| Crystal | Symmetry | Case | experiment | Functional | Remark | Result |
|---|---|---|---|---|---|---|
| Ge2SbInTe5 | P3m1 | 30% unlike-species pairs, P3m1 ordering | - | PET-OMat-S (machine-learned potential) | doubtful: it includes the strain energy of another functional's geometry | energy difference ΔE with respect to the P3m1 arrangement having 20% dissimilar-atom pairs -0.998 meV/atom |
| Cu2InAlO4 | C2/m | (001) biaxial strain, ε = +1% | - | r²SCAN | - | volume 12 Å³/atom |
| HfSSe | P3m1 | - | - | PBE+D3(BJ) | - | volume 23 Å³/atom |
| Ta5W5N12 | P321 | - | - | PBE | - | D(E) averaged from about 0.4 eV below to about 0.4 eV above E_F 0.354 states/eV per atom |
| Sc3InN4 | Cmmm | (001) biaxial strain, ε = +1.2% | - | PBE | - | calculated band gap 0.7 eV |
| BaGaGeH | P3m1 | at the lattice parameters of SrGaGeH | - | HSE06 | - | calculated minimum direct band gap 1.276 eV |
| silver sulfide iodide | R32 | - | Ag3SI (α, Im-3m): optical gap 1.47 eV (298 K, quenched, photoacoustic spectroscopy) | mBJ | - | calculated minimum direct band gap 2.014 eV |
| C15 SrPd2 | - | - | - | r²SCAN | - | D(E) averaged from about 0.2 eV below to about 0.2 eV above E_F 0.362 states/eV per atom |
| Tl4AsF | R-3m | under uniaxial strain of +3% in the [11-20] direction | - | PBEsol | - | D(E) averaged from about 0.2 eV below to about 0.2 eV above E_F 0.374 states/eV per atom |
| cubic perovskite BTO | - | - | volume 12.86 Å³/atom (diffraction) | PW91 | - | volume 13 Å³/atom |
| cubic perovskite barium tin oxide | - | - | band gap 3.0 eV | PBE0@PBE | - | calculated band gap 2.7 eV |
| CoCu3Al3 | Imm2 | - | - | MACE-MPA-0 (machine-learned potential) | - | G_VRH 43.58 GPa; Young's modulus E in the Hill approximation 116.7 GPa; Poisson's ratio (Voigt–Reuss–Hill average) 0.339; polycrystalline P-wave velocity 5.395 km/s; S-wave velocity of the polycrystalline material 2.666 km/s; Debye characteristic temperature from elastic data 381.0 K |
| beta-yttrium pyrosilicate | - | (001) biaxial strain, ε = -1.5% | - | PBEsol | - | hole conductivity effective mass (directional harmonic mean) 2.696 m_0; elastic strain energy 3.896 meV/atom; mean in-plane normal stress in the tension-positive convention -3.174 GPa |
| rutile-type silicon dioxide | - | - | optical gap 8.75 eV (single crystal, 290 K, optical absorption threshold) | r²SCAN | - | calculated band gap 6.5 eV |
| ScTaAl2As2 | F222 | - | - | LDA | - | ΔE_f -0.5 eV/atom |
| Ba4SbNbS8 | C2/m | - | - | SevenNet-l3i5 (machine-learned potential) | - | ΔE_f -1.5 eV/atom |